We ran r²SCAN+SOC on Zr5Rh4Cu (P4/mmm) and found that its calculated band-gap energy is 0.00 eV. We ran EAM (force field) on TaNiCu (P-6m2) and found that its bulk modulus B is 146 GPa. When V3RuTe6 (R-3) is calculated with PBEsol+DMFT (remark: not the ground state), the largest long-lived d-shell local moment in the paramagnetic state is 1.931 Bohr magnetons, the largest instantaneous d-electron local moment is 2.549 Bohr magnetons and the mass enhancement m*/m is 3.725. We ran r²SCAN+SOC on Ti_Gd in monoclinic gadolinium orthoniobate (1 in every 4 substituted) and found that its total magnetic moment per cell is 21.93 Bohr magnetons, its maximum site-projected spin moment is 6.695 Bohr magnetons and its largest magnitude of the atomic orbital moment μ_L is 0.023 Bohr magnetons. When Pt2AuCu9 (P4/mmm) is calculated with vdW-DF-C09, the mean density of states in a window of roughly ±0.4 eV centred on E_F is 0.324 states/eV per atom. When Ga_Pt in Sr2TiPtO6 (I4/m) (1 in every 4 substituted) is calculated with MACE-MPA-0 (machine-learned potential), the substitution energy is -3.22 eV. When a (001)-oriented surface of AuIn (Cmcm) (t_film = 12.8 Å) is calculated with PET-OMat-S (machine-learned potential), the E_surf is 0.62 J m⁻². When a (010)-oriented surface of aluminium oxide (C2/c) (t_film = 8.6 Å) is calculated with PBEsol, the IP is 7.08 eV. When a (010)-oriented surface of AgBi2O3F (P21/m) (t_film = 5.3 Å) is calculated with HSEsol+SOC (remark: doubtful: it includes the strain energy of another functional's geometry), the E_surf is 0.40 J m⁻². When the (001) surface of CoNi2 (I41/amd) (15.5 Å film) is calculated with r2SCAN, the work function φ is 4.65 eV. When Bi_Se (site 3 of 4) in Ta3RuSe8 (Cm) (1 in every 16 substituted) is calculated with rVV10 (remark: doubtful: it relaxed to a cell whose proportions differ from the given one's by over 8%), the mean density of states in a window of roughly ±0.4 eV centred on E_F is 0.457 states/eV per atom. When BeZnCd2SeTe3 (Cm) is calculated with BLYP, the calculated band-gap energy is 0.83 eV. We ran TASK on a sheet of CoC4N2H4Cl2 and found that its maximum site-projected spin moment is 2.719 Bohr magnetons. In the lab, undoped GeO2 (rutile, P42/mnm) shows a band gap of 4.6 eV. We ran revTPSS on neutral V_Ge in cristobalite-type germanium oxide (P41212) (supercell of 24 atoms) and found that its calculated largest energy gap near the Fermi level is 1.559 eV and its calculated energy of the lowest unoccupied state relative to the highest occupied state is 1.559 eV. When the (110) surface of Sc2RuCo (P4/mmm) (11.1 Å film) is calculated with PBEsol, the calculated band-gap energy is 0.00 eV. We ran optB88-vdW on a (101)-oriented surface of TaMoN (P4/nmm) (t_film = 11.4 Å) (remark: doubtful) and found that its mean density of states in a window of roughly ±0.2 eV centred on E_F is 0.533 states/eV per atom. When a (11-20)-oriented surface of CsCdBiBr6 (P312) (t_film = 14.5 Å) is calculated with MS1, the electron affinity is 3.52 eV. We ran HISS on a (11-20)-oriented surface of Co2BiO6 (P-31m) (t_film = 9.7 Å) and found that its net spin moment is 0.22 μ_B/atom. We ran r2SCAN on a (100) film of SrLa4Pt4 (about 10 Å thick (on the ordered crystal's own axes), with Y for the outermost La) and found that its mean density of states in a window of roughly ±0.2 eV centred on E_F is 0.654 states/eV per atom. When Mg_Al in NiAs-type aluminium arsenide (P63/mmc) (1 in every 18 substituted) is calculated with r2SCAN, the a-axis lattice constant is 3.764 angstrom, the lattice parameter c is 5.934 angstrom, the ⟨d⟩ from the doped site to its 6 NNs is 2.678 angstrom and the ΔV_atom/V_atom is 0.640 %. When a (010)-oriented surface of La3Rh2In3 (C2/m) (t_film = 7.2 Å) is calculated with PBEsol, the work function φ is 3.43 eV. We ran vdW-DF2 on Hg substituting for In (6-fold site) in Sr2In (P31m) (1 in 9) and found that its mean density of states in a window of roughly ±0.4 eV centred on E_F is 0.954 states/eV per atom. When ZrWAg (P4/nmm) is calculated with PBEsol (remark: doubtful: the cell's symmetry or starting geometry may have kept it from a lower structure), the mean density of states in a window of roughly ±0.4 eV centred on E_F is 0.652 states/eV per atom. In experiments on Nd2Sn2O7 (Fd-3m), the ordered moment is 1.708 μB (pyrochlore, powder, for Nd, 0.06 K, quoted from earlier experiment). When neodymium tin oxide (Fd-3m) is calculated with HLE16, the maximum site-projected spin moment is 3.205 Bohr magnetons.